DFT results

We ran r2SCAN+D3(BJ) on rhombohedral TiSHCl in R3m, #160 ((0001)-plane biaxial strain: +0.8%) and found that its hole effective mass (harmonic mean over directions) is 1.146 m0, its strain energy is 1.412 meV/atom and its average in-plane stress (σ<sub>xx</sub> + σ<sub>yy</sub>)/2 (tensile > 0) is 1.915 GPa.
When unstrained C6H14N4O6 (P21/c) is measured, the volume is 9.46 Å³/atom (300 K, diffraction). We ran rVV10 on monoclinic C<sub>6</sub>H<sub>14</sub>N<sub>4</sub>O<sub>6</sub> in P2<sub>1</sub>/c, #14 ((100)-plane biaxial strain: +3%) and found that its average volume per atom is 8.7 Å3/atom.